DFT results

At the DFT (r2SCAN) level, Pt₂LaGe₂ (P2₁/m, monoclinic) shows a volume of 20 Å³/atom.
According to r2SCAN+rVV10, CaPb3I8 (R-3m) has a volume of 42 Å³/atom.
At the DFT (r2SCAN) level, ReCa₂KN₄ (Pmn2₁, orthorhombic) shows a volume of 18 Å³/atom.
At the DFT (r2SCAN) level, VAgZn2 (P4/mmm) shows a volume of 15 Å³/atom.
At the DFT (r2SCAN) level, Fr₂MgFeC₆N₆ (Fm3̄m, cubic) shows a volume of 18 Å³/atom.
According to DFT (r2SCAN), BiF3 (Cmcm) has a volume of 14 Å³/atom. In experiments on BiF3 (Fm-3m), the volume is 12.10 Å³/atom (295 K, diffraction).
According to r2SCAN+rVV10, K2Mg2SeS2 (C2/m) has a volume of 27 Å³/atom.
At the r2SCAN+U level, TaMnMg₂O₆ (P2₁/m, monoclinic) shows a volume of 10 Å³/atom.
According to r2SCAN+U+rVV10, MnTl₂NaCl₅ (Cmc2₁, orthorhombic) has a volume of 26 Å³/atom.
At the r2SCAN+rVV10 level, sodium tetrachloroiodate (C2/c, monoclinic) shows a volume of 30 Å³/atom.
At the DFT (r2SCAN) level, AuNbTi₂N (P4/mmm, tetragonal) shows a volume of 14 Å³/atom.
According to r2SCAN+U, PuNa₃I₆ (C2, monoclinic) has a volume of 40 Å³/atom.
At the DFT (r2SCAN) level, Re₂Nd Laves phase shows a volume of 19 Å³/atom.
According to r2SCAN+rVV10, C₃₀H₂₂N₂O₂S₄ (P1̄, triclinic) has a volume of 10 Å³/atom.
At the DFT (r2SCAN) level, GaIrSc (P6̄2m, hexagonal) shows a volume of 17 Å³/atom.
According to DFT (r2SCAN), Cs2TlZn2F7 (I4/mmm) has a volume of 17 Å³/atom.
According to r2SCAN+rVV10, Sn₅Tl₄Sb₈Se₂₄ (C2/m, monoclinic) has a volume of 27 Å³/atom. Measurements on it find a volume of 27.45 Å³/atom (293 K, diffraction).
At the DFT (r2SCAN) level, Fe₅WHf₂B₂ (P4/mbm, tetragonal) shows a volume of 11 Å³/atom.
At the DFT (r2SCAN) level, Cu₆Pd₁₂Nb (R3̄, rhombohedral) shows a volume of 14 Å³/atom.
At the r2SCAN+U level, NiCuAg₂F₆ (P2₁/c, monoclinic) shows a volume of 12 Å³/atom.
At the DFT (r2SCAN) level, Ir₁₂Rh₃Co (P4/mmm, tetragonal) shows a volume of 14 Å³/atom.
According to DFT (r2SCAN), Al₂NiSc₆ (P6̄2m, hexagonal) has a volume of 21 Å³/atom.
At the DFT (r2SCAN) level, ZnIn8Sn2 (C2/m) shows a volume of 26 Å³/atom.
At the DFT (r2SCAN) level, AuZr4N3 (P63/mmc) shows a volume of 14 Å³/atom.
According to DFT (r2SCAN), NbPt14Zn (P4/mmm) has a volume of 15 Å³/atom.
At the DFT (r2SCAN) level, CoCa₂LiN₂ (P4₂/mnm, tetragonal) shows a volume of 15 Å³/atom.
According to DFT (r2SCAN), NdNaCs₂F₆ (Fm3̄m, cubic) has a volume of 19 Å³/atom.
At the DFT (r2SCAN) level, NaCaLaH6 (P3) shows a volume of 13 Å³/atom.
At the DFT (r2SCAN) level, NbV4Ni4P4 (I4/m) shows a volume of 12 Å³/atom.
According to DFT (r2SCAN), Mg₂Y₄C (Cmmm, orthorhombic) has a volume of 26 Å³/atom.
According to DFT (r2SCAN), Zr₂PaLi₃Se₆ (C2/m, monoclinic) has a volume of 21 Å³/atom.
At the DFT (r2SCAN) level, YNi3 (R-3m) shows a volume of 14 Å³/atom. Experimentally, it has a volume of 14.57 Å³/atom (diffraction).